First-principles data

At the SCAN level, B2 PdAl (Pm-3m) shows a computed band gap of 0.00 eV.
According to v2-sregTM, TaV2SiC4 (P3m1) (at 4.5 GPa) has a computed band gap of 0.00 eV.
According to rev-vdW-DF2, SiSH2 (Cm) has a computed band gap of 2.12 eV.
At the LC-ωPBE level, GaAl6P2As5 (R3m) (remark: doubtful: the k-mesh, or the interpolation on it, may be too coarse) shows a computed band gap of 10.21 eV.
According to HSE06 hybrid DFT, Ru2O5 (C2/m) has a computed band gap of 0.00 eV.
At the HISS level, TiNbVBi (I4/mmm) shows a computed band gap of 0.00 eV.
According to LDA+SOC, NbSn2PtS8 (P2/m) has a computed band gap of 0.00 eV.
At the HSE06 hybrid DFT level, Pb4Zn2Se3Te3 (Cm) shows a computed band gap of 0.90 eV.
At the PBEsol+DMFT level, NiCuS2 (P-4m2) shows a computed band gap of 0.00 eV.
According to LC-ωPBE, Sr4Ga6O12Te (I-43m) (on the lattice of Sr4Al6O12Te) has a computed band gap of 8.53 eV.
At the optB88-vdW level, PtAu3 (C2/m) (-1.2% biaxial strain in the (001) plane) shows a computed band gap of 0.00 eV.
As measured, N2 (Pa-3) has an optical gap of 8.5 eV (film, 6 K, VUV absorption). At the r2SCAN+D3(BJ) level, N (P6_3/mmc) (at 1.5 GPa) shows a computed band gap of 7.15 eV.